Calculated properties

| crystal | symmetry | system | measured | method | remark | result |
|---|---|---|---|---|---|---|
| Ba2NiTe4O10Cl2 | P-1, no. 2 | - | - | DFT-r2SCAN | - | calculated max. energy gap near EF 2.549 eV; calculated occupied-unoccupied gap 2.549 eV |
| GeBi2Te4 | R-3m | - | band gap 0.2 eV | BEEF-vdW | - | calculated max. energy gap near EF 0.838 eV; calculated occupied-unoccupied gap 0.838 eV |
| MnZnCr3AlSe8 | R3m, no. 160 | - | - | MS-PBEl | - | net magnetic moment μ 1.00 Bohr magnetons per atom |
| Zr4AlC2Sb | P-6m2, no. 187 | neutral aluminum-on-zirconium antisite defect (AlZr) (site 2 of 2), 32-atom cell, from the pure elements | - | BEEF-vdW | doubtful: it includes the strain energy of another functional's geometry | formation energy 2.29 eV |
| (110) La3ScZn4 surface | P4/mmm, no. 123 | 4.9 Å film | - | PET-MAD-S 1.6 (machine-learned potential) | - | surface energy γ 0.90 J m-2 |
| Ag2GeS3 | Cc, no. 9 | - | Ag2GeS3 (Cmc21): volume 22.06 Å³/atom (diffraction) | DFT-PBEsol | - | average volume per atom 21.5 Å³/atom |
| Ti3MnRh2 | P4/mmm | Zr substituting for Ti (14-fold site), 1 in 12 | - | DFT-HSE06 | - | density of states N(E) averaged over approximately EF ± 0.4 eV 0.488 states/eV per atom |
| Heusler ZrAu2In | - | neutral gold-on-zirconium antisite defect (AuZr), 32-atom cell, from the pure elements | - | DFT-r2SCAN | - | formation energy 2.09 eV |
| alpha-Sr2VO4 | I4/mmm | (100) surface, 9.4 Å film | - | DFT-PBEsol | - | density of states N(E) averaged over approximately EF ± 0.2 eV 0.238 states/eV per atom; DOS spin polarization near EF 86.10 %; largest local spin magnetic moment μ_spin 0.975 Bohr magnetons |
| LiYS2 | I41/amd | (101) surface, 9.7 Å film | - | DFT-HSE06 | - | calculated band gap 3.42 eV |
| (10-10) Mo2CrRuN4 surface | P-3m1, no. 164 | 9.7 Å film | - | DFT-PBEsol | doubtful | vacuum work function 4.85 eV |
| (110) MnP-type PdSn surface | - | 9.9 Å film | bulk PdSn (B31, Pnma): band gap 0 eV (a metal, no gap) | DFT-PBEsol | - | calculated band gap 0.00 eV |